First-principles data

GGA-PBEsol gives strontium manganese oxide (Sr2MnO3) (Immm) (cell parameters taken from Sr2CuO3) a lowest optical phonon frequency at Γ (imaginary shown as negative) of 126.3 1/cm.
MS0 predicts that intermetallic MgIr2Sn2 (P-3m1) has an electronic density of states near the Fermi level (within about 0.2 eV) of 0.392 states/eV per atom.
GGA-PBEsol predicts that intermetallic Ba2ZnIn3 (Cm) (cell parameters taken from Ba2MgIn3) has a λep of 0.495 and a mean free path of electrons at 300 K of 4.105 nm.
GGA-PBEsol predicts that intermetallic Ti5Al2 (C2/m) (remark: without LO-TO splitting) has a maximum zone-center phonon frequency (no LO-TO splitting) of 325 1/cm.
r²SCAN predicts that YSi2 (I4/mmm) (remark: without LO-TO splitting) has a maximum zone-center phonon frequency (no LO-TO splitting) of 524 1/cm.
PET-OMAD-S (machine-learned potential) gives intermetallic BaPdZn2 (R-3m) a lowest optical phonon frequency at Γ (imaginary shown as negative) of 58.82 1/cm.
r²SCAN predicts that potassium calcium bromide (KCaBr3) (Cmcm) has an atomic volume of 32.4 Å³ per atom.
r²SCANh predicts that GeSSe (P-3m1) has a computed band gap Eg of 0.76 eV.
GGA-PBEsol gives Cu2Ga2TeS3 (C2) a formation energy of -0.49 eV/atom.
r²SCAN gives intermetallic HfSc3Co2 (Fmm2) an a-axis length of 5.612 Å, a b lattice parameter of 8.523 Å, a c-axis lattice parameter of 9.175 Å, a density of 6.526 g/cc and a nearest-neighbor distance averaged over all atoms of 2.651 Å.
r²SCAN predicts that potassium lithium fluoride (KLi2F3) (Immm) (+1.6% (010) biaxial strain) has an E_strain of 1.565 meV/atom and an average in-plane normal stress (+ tensile, − compressive) of 1.327 GPa.
GGA-PBEsol predicts that BaTiAs2O8 (P-3m1) has a static relative permittivity of 28.4.
HSE gives silver iron antimonide (AgFeSb) (P4/nmm) an electronic density of states near the Fermi level (within about 0.2 eV) of 0.240 states/eV per atom, a spin polarisation in the vicinity of the Fermi level of 15.58 % and a maximum spin magnetic moment on a single atom of 3.130 Bohr magnetons.
AM05 predicts that ScZn2SbSO5 (P1) (remark: doubtful: it includes the strain energy of another functional's geometry) has an E_mix (ref. ScZn2SbO6 and ScZn2SbS6, both R3) of 48.36 meV/atom.
rVV10 predicts that tin lead oxide (SnPb2O4) (P1) (+4.5% (001) biaxial strain) has an E_strain of 18.98 meV/atom and an average in-plane normal stress (+ tensile, − compressive) of 3.622 GPa.
PET-MAD-S 1.6 (machine-learned potential) gives intermetallic TiTaHfRu3 (P3m1) an elastic stiffness coefficient c44 of 90.56 GPa, a νH of 0.280, a longitudinal wave speed cL in a polycrystal of 4.720 km/s, a vt (polycrystal) of 2.611 km/s and a Debye temperature from elastic constants of 344.7 K.
rVV10 gives TaMoS3Te (P3m1) (-1% (0001) biaxial strain) (remark: doubtful: two programs disagree under rVV10) a total magnetic moment per atom of 0.12 μB per atom.
r²SCAN+D3(BJ)-ATM predicts that Hg3ZnSe3Te (R3m) has a formation energy of -0.34 eV/atom.
PET-MAD-S 1.6 (machine-learned potential) predicts that lanthanum zirconium arsenide (LaZrAs) (P4/nmm) has a G_VRH of 30.55 GPa, a Hill-averaged Young's modulus of 78.83 GPa, an elastic stiffness coefficient c11 of 103.7 GPa, an elastic stiffness coefficient c12 of 73.88 GPa, an elastic stiffness coefficient c13 of 35.19 GPa and an elastic stiffness coefficient c33 of 84.38 GPa.
GGA-PBEsol predicts that InGa5P5Sb (P3m1) (remark: without LO-TO splitting) has a maximum zone-center phonon frequency (no LO-TO splitting) of 369 1/cm.
r²SCAN predicts that Y2ScAlO6 (C2/m) has a computed band gap Eg of 4.84 eV.
PET-OMAD-S (machine-learned potential) predicts that ordered Hg0.2Zn0.8S (I-4) has an atomic volume of 20.3 Å³ per atom.
r²SCAN predicts that Rb2GeF4Br2 (I4/mmm) ((100) in-plane biaxial strain of +2.25%, no out-of-plane cell relaxation) has a lowest optical phonon frequency at Γ (imaginary shown as negative) of 42.22 1/cm, an average electronic part of the relative permittivity of 2.204 and a n∞ (orientational average) of 1.484.
HSE gives intermetallic Ni2PtPd (P4/mmm) an electronic density of states near the Fermi level (within about 0.2 eV) of 0.347 states/eV per atom, a spin polarisation in the vicinity of the Fermi level of -45.56 % and a maximum spin magnetic moment on a single atom of 1.290 Bohr magnetons.
GGA-PBEsol predicts that magnesium molybdenum nickel carbide (MgMoNi2C) (P4/mmm) has a density of 6.885 g/cc, a nearest-neighbor distance averaged over all atoms of 2.104 Å, an a-axis length of 3.844 Å, a c-axis lattice parameter of 4.076 Å and a mean Mo-site bond distance (CN = 2) of 2.038 Å.
r²SCAN predicts that Nb2Au (P4/nmm) has an atomic volume of 17.8 Å³ per atom.
GGA-PBEsol predicts that wurtzite ZnSe (P63mc) (+3% uniaxial strain along [1-100], other dimensions held) has an E_strain of 5.180 meV/atom and a σ_uniaxial (tensile > 0) of 3.007 GPa.
HSE12 predicts that vanadium tungsten germanide (V6WGe) (Pm-3) has an atomic volume of 13.5 Å³ per atom.
HSE gives intermetallic TaMoIr2 (Pmmm) a computed band gap Eg of 0.00 eV.
GGA-PBEsol predicts that scandium hafnium phosphide (ScHfP2) (R-3m) has an intrinsic resistivity at 300 K of 16.3 μΩ cm.
HSE predicts that intermetallic Au3Zn (P4/mmm) has an atomic volume of 16.7 Å³ per atom. Measurements on Au3Zn (Cmce) find a volume of 16.26 Å³/atom (diffraction).
GGA-PBEsol predicts that CdZnSSe (P-4m2) has an atomic volume of 23.4 Å³ per atom.